DFT results

[r²SCAN+U] BiFeO3 [Cc]: V/N = 13.6 Å^3/atom [measured: BiFeO3 (R3c): volume 12.40 Å³/atom (10 K, diffraction)]
[DFT-r2SCAN] Ca3InO [Pm-3m]: V/N = 23.0 Å^3/atom
[DFT-r2SCAN] Fe2Ge2Mn [Pmma]: V/N = 14.1 Å^3/atom
[DFT-r2SCAN] Al3GePt2 [Pnma]: V/N = 17.1 Å^3/atom
[r²SCAN+U] Cr2F5 [C2/c]: V/N = 12.8 Å^3/atom [measured: volume 12.85 Å³/atom (diffraction)]
[DFT-r2SCAN] AlC2Si [P-4m2]: V/N = 11.2 Å^3/atom
[r²SCAN+rVV10] HgS2W [P-6m2]: V/N = 20.0 Å^3/atom
[r²SCAN+rVV10] Er15Ga2Si14 [Imm2]: V/N = 20.6 Å^3/atom
[r²SCAN+rVV10] O3-NaS2V: V/N = 17.8 Å^3/atom [measured: NaS2V (R3m): volume 16.98 Å³/atom (diffraction)]
[DFT-r2SCAN] Ir9Si5 [P-3m1]: V/N = 14.5 Å^3/atom
[DFT-HSE06] rutile IrO2: V/N = 10.6 Å^3/atom [measured: volume 10.68 Å³/atom (diffraction)]
[DFT-r2SCAN] Al4Be [I4/m]: V/N = 14.6 Å^3/atom
[DFT-r2SCAN] GaLuMgO4 [R3m]: V/N = 11.9 Å^3/atom
[r²SCAN+rVV10] Hg2Ti [P6/mmm]: V/N = 19.8 Å^3/atom
[r²SCAN+rVV10] S3Y2 [Pnma]: V/N = 21.4 Å^3/atom [measured: S3Y2 (P21/m): volume 23.57 Å³/atom (293 K, diffraction)]
[DFT-r2SCAN] CdTe3 [Im-3m]: V/N = 30.2 Å^3/atom
[DFT-r2SCAN] Ta8WRe3Au12 [P4/mmm]: V/N = 17.1 Å^3/atom
[DFT-r2SCAN] AgCd2ITe2 [Cmc21]: V/N = 35.4 Å^3/atom
[r²SCAN+rVV10] PRh3Si2Ti3 [P-6]: V/N = 14.0 Å^3/atom
[DFT-HSE06] GeO8Ti3 [P-4m2]: V/N = 11.1 Å^3/atom
[DFT-r2SCAN] NbRu2Y2 [C2/c]: V/N = 21.4 Å^3/atom
[DFT-r2SCAN] BCoO3 [P6322]: V/N = 7.9 Å^3/atom
[HSE06+D3] BaBi2K2Li2 [R-3m]: V/N = 31.5 Å^3/atom
[r²SCANh] Cu2F6Mn [C2/m]: V/N = 12.6 Å^3/atom
[DFT-r2SCAN] HgSb3Zn2 [P21/c]: V/N = 27.4 Å^3/atom
[r²SCAN+U] Pt2TiO6 [P21212]: V/N = 10.7 Å^3/atom
[r²SCAN+rVV10] HfPbS3 [Pnma]: V/N = 22.8 Å^3/atom [measured: volume 23.40 Å³/atom (diffraction)]
[DFT-r2SCAN] half-Heusler BiLaPd: V/N = 27.7 Å^3/atom
[r²SCAN+rVV10] Au2SbAsTe2 [Cc]: V/N = 26.0 Å^3/atom
[r²SCAN+rVV10] Bi4Sm3 [P4/nmm]: V/N = 31.9 Å^3/atom
[r²SCAN+D4] AsBiO3 [Pnn2]: V/N = 15.6 Å^3/atom
[DFT-r2SCAN] Re4Al7Ge [P3212]: V/N = 14.3 Å^3/atom